Calculated properties

KLiBi2O6 (space group R3) was studied in HSE06@PBE, where its computed direct band gap equals 0.970 eV.
WZ InP was studied in PBEsol+D3(BJ), where its computed direct band gap equals 0.814 eV. Experimentally, InP (P63mc) has a band gap of 1.42 eV (nanostructure, 300 K, photoluminescence).
Within DFT-PBE, rhombohedral As₂MgSi (space group R-3m) (+1% biaxial strain in the (0001) plane) is found to have a V/N of 19.5 Å³/atom.
Within DFT-r2SCAN, orthorhombic Co₂Fe₅ (space group Fmmm) is found to have a net magnetization of 2.40 μB per atom.